Simulation summary

With DFT-PBE, we obtain for ordered Pt2Ge0.5Si0.5 (space group C2/m, no. 12) an average distance from the Pt site to the atoms in its nearest-neighbour shell of 2.920 angstrom.

Calculations on CrP (space group P63/mmc, no. 194) (constrained to the CrAs lattice) with DFT-PBEsol yield a total magnetic moment per atom of 1.15 Bohr magnetons per atom.

Calculations on Zn3MgSe2Te2 (space group Pm, no. 6) with DFT (LDA) (remark: doubtful: it includes the strain energy of another functional's geometry) yield a formation enthalpy of -0.61 eV/atom.

Calculations on zinc blende CdS with GLLB-SC yield an electron effective mass m* of 0.17 m_0. When CdS (wurtzite, zincblende) is measured, the electron mass is 0.21 m_e (300 K).

Calculations on wurtzite GaAs (space group P63mc, no. 186) with DFT (r2SCAN) (remark: without LO-TO splitting) yield a highest optical phonon frequency at Γ of 271 cm⁻¹. When GaAs (P63mc) is measured, the highest zone-centre phonon is 267 cm⁻¹ (nanostructure, Raman scattering at room temperature).

Calculations on HgCs2Se (space group Fm-3m, no. 225) with PBE+D3(BJ) yield an electron effective mass m* of 0.31 m_0.

With DFT (r2SCAN), we obtain for Ru3Lu2Si5 (space group Ibam, no. 72) an atomic volume of 15.8 Å³ per atom. Experimentally, Ru3Lu2Si5 (P4/mnc) has a volume of 15.69 Å³/atom (diffraction).

Calculations on Bi6TeSe5 (space group P3m1, no. 156) (biaxially strained by -0.5% in the (0001) plane) with GFN1-xTB (tight binding) yield an atomic volume of 27.3 Å³ per atom.

Calculations on CdHgSeTe (space group R3m, no. 160) with DFT-PBE yield a density of 6.486 g/cm3, an average nearest-neighbour interatomic distance of 2.748 angstrom, an a of 4.550 angstrom, a c lattice constant of 22.26 angstrom and an avg. NN distance at the Cd site (4 neighbors) of 2.773 angstrom.

With SevenNet-l3i5 (machine-learned potential), we obtain for inverse spinel Fe3O4 (uniaxial strain ∥ [001]: +2%, transverse dimensions constant) an E_strained − E_unstrained of 2.242 meV per atom and a uniaxial stress σ (positive in tension) of 3.300 GPa.

Calculations on Ge3SnS2Te2 (space group P4/mmm, no. 123) (at 1 GPa) with DFT (r2SCAN) yield an a of 4.125 angstrom, a c lattice constant of 11.54 angstrom, a density of 5.546 g/cm3, an average nearest-neighbour interatomic distance of 2.843 angstrom, a shortest Te–neighbor distance in the first coordination shell of 2.835 angstrom and a longest Te–neighbour distance in the first coordination sphere of 2.936 angstrom.

With DFT-PBEsol, we obtain for Sc3NSe3 (space group P-62m) an atomic volume of 19.4 Å³ per atom.

With DFT (r2SCAN), we obtain for CoLi3B3O7 (space group P-1, no. 2) a total magnetic moment per atom of 0.00 Bohr magnetons per atom.

With DFT (r2SCAN), we obtain for AlSb (space group I-4m2, no. 119) an electronic density of states near the Fermi level (within about 0.2 eV) of 0.358 states/eV per atom, an average Fermi velocity of 12.04 10⁵ m/s and a total energy per atom referenced to the zinc-blende (B3) structure of 377.6 meV per atom.

With MACE-MPA-0 (machine-learned potential), we obtain for CoNiIn2 (space group P4/mmm) an atomic volume of 15.4 Å³ per atom.

With DFT (r2SCAN), we obtain for AlGa3SbAs3 (space group Cm, no. 8) (remark: doubtful: it includes the strain energy of another functional's geometry) a formation enthalpy of -0.40 eV/atom.